PBEsol run on PbO, two-dimensional (2D) nanosheet, in-plane εxx = εyy = +1.5% finished: computed band gap = 2.43 eV
PBE run on Hf3Co2Cu2Sn4 (C2/m) finished: average volume per atom = 18.2 Å^3/atom
PET-OMat-S (machine-learned potential) run on CdPbSSe (Cm) (remark: without LO-TO splitting) finished: top zone-centre optical mode = 280 1/cm
PBEsol run on LaGaO3 (Imma), +1.5% biaxial (010) strain at constant perpendicular cell length finished: average distance from each atom to its closest neighbor = 2.075 Å, distance from lanthanum to the closest atom in its first coordination shell = 2.394 Å, maximum first-shell bond length around lanthanum = 2.508 Å
GFN1-xTB (tight binding) run on CoNi3Si8 (Cmmm), +3% biaxial strain parallel to (001) finished: E_strain = 8.513 meV per atom, average in-plane stress (σxx + σyy)/2 (tensile > 0) = 3.257 GPa
RPBE run on Mg5CdO6 (P2/m) finished: computed Eg (direct) = 2.930 eV
PBEsol run on Mn6AlSnC2 (P4/mmm) finished: computed band gap = 0.00 eV
revTPSS run on Nb (Im-3m) finished: average volume per atom = 17.7 Å^3/atom [measured: volume 17.98 Å³/atom (diffraction)]
PW91 run on Cd2ZnTe3 (Imm2) finished: effective mass of electrons = 0.07 m0
PBEsol run on ordered Cd0.5Hg0.5Se0.25S0.25Te0.5 (Pmm2), -0.75% biaxial strain parallel to (010) finished: average volume per atom = 30.1 Å^3/atom
r2SCAN run on ordered Ga0.4Al0.6As (R3m) finished: average volume per atom = 22.8 Å^3/atom
PBEsol run on Hg2Mn3O5 (I4/mmm) finished: density = 8.462 g/cm3, average distance from each atom to its closest neighbor = 2.016 Å, unit cell dimension a = 2.879 Å, c-axis lattice parameter = 30.59 Å, avg. NN distance at the Hg site (6 neighbors) = 2.691 Å
HSE06@PBE run on spinel Lu2CdS4 finished: computed Eg (direct) = 2.088 eV [measured: band gap 2.5 eV (powder, 300 K, optical)]
revPBE run on Nb3W3PtAl (R3) finished: average volume per atom = 16.7 Å^3/atom
HSE06 run on H12CuSiN2O6 (P-1) finished: total magnetic moment per atom = 0.05 μ_B/atom
PBEsol run on ordered W0.5Mo0.5O3 (P4cc), -2.4% biaxial strain parallel to (001) finished: unit cell dimension a = 5.075 Å, c-axis lattice parameter = 8.068 Å, density = 6.006 g/cm3, average distance from each atom to its closest neighbor = 1.804 Å, distance from tungsten to the closest atom in its first coordination shell = 1.744 Å, maximum first-shell bond length around tungsten = 1.887 Å
PBE run on GaAlN2 (P3m1), P3m1 order with 25% unlike pairs finished: computed band gap = 2.59 eV
PET-OMat-S+D3(BJ) (machine-learned potential) run on Ga3PAsSb (Imm2), +1% biaxial strain parallel to (001) finished: E_strain = 1.389 meV per atom, average in-plane stress (σxx + σyy)/2 (tensile > 0) = 0.921 GPa
LDA (VWN) run on Hf2NiCu (Amm2) finished: N(E) within ~0.2 eV of EF = 0.989 states/eV per atom, mean magnitude of the group velocity on the Fermi surface = 2.195 10⁵ m/s
PBEsol run on InCuO (Cmme), at 6 GPa finished: unit cell dimension a = 6.033 Å, b = 8.841 Å, c-axis lattice parameter = 3.265 Å, density = 7.412 g/cm3, average distance from each atom to its closest neighbor = 1.987 Å
PBEsol run on MoSeTe (P-6m2) (remark: doubtful: it includes the strain energy of another functional's geometry) finished: E_form = -0.48 eV per atom
PW91 run on FeCo2 (P-3m1) finished: N(E) within ~0.2 eV of EF = 0.984 states/eV per atom, mean magnitude of the group velocity on the Fermi surface = 3.118 10⁵ m/s, electron spin polarization in an energy window around EF = -62.22 %, largest single-site spin moment (m_max) = 2.481 μ_B
PW91 run on ordered Sn0.25Si0.75S2 (C2) finished: reciprocal of the direction-averaged inverse hole effective mass = 1.698 m0
r2SCAN run on Zr2CN (R-3m), +3% biaxial strain parallel to (0001) finished: unit cell dimension a = 3.387 Å, c-axis lattice parameter = 15.86 Å, density = 6.592 g/cm3, average distance from each atom to its closest neighbor = 2.357 Å, distance from zirconium to the closest atom in its first coordination shell = 2.354 Å, maximum first-shell bond length around zirconium = 2.366 Å
PBE run on Ta3Nb3As2P4 (Cm) finished: distance from phosphorus to the closest atom in its first coordination shell = 2.527 Å, maximum first-shell bond length around phosphorus = 2.575 Å
RPBE run on ordered Mg0.5Cd0.25Zn0.25Se (P4mm) finished: lowest optical-branch frequency at the BZ center (negative for an imaginary mode) = -72.02 1/cm
PBEsol run on Hf3SiGe2O12 (P2) (remark: doubtful: it includes the strain energy of another functional's geometry) finished: E_form = -2.57 eV per atom
PET-MAD-S 1.6 (machine-learned potential) run on BiSbO4 (P-1), at 5 GPa finished: ΔH relative to P-4m2 = -318.8 meV per atom
HSE06@PBE run on ordered Cd0.2Zn0.8S0.8Te0.1Se0.1 (Pm), uniaxially strained by +1.5% along [100] finished: computed band gap = 1.48 eV
PBE run on wurtzite ZnSe (P6_3mc), -2% biaxial strain parallel to (0001) (remark: doubtful) finished: ε∞ (isotropic average) = 7.162, directionally averaged long-wavelength refractive index = 2.676 [measured: unstrained ZnSe (F-43m): electronic permittivity 5.9, refractive index 2.41 (mid-infrared)]
LDA run on orthorhombic GeTe (remark: doubtful: it includes the strain energy of another functional's geometry) finished: E_form = -0.07 eV per atom [measured: GeTe (R3m): formation enthalpy -0.2565 eV/atom (powder, 298 K)]
Tersoff (force field) run on ordered Ge0.125Si0.875 (P-4m2), -2% biaxial strain parallel to (001) finished: lowest optical-branch frequency at the BZ center (negative for an imaginary mode) = 135.7 1/cm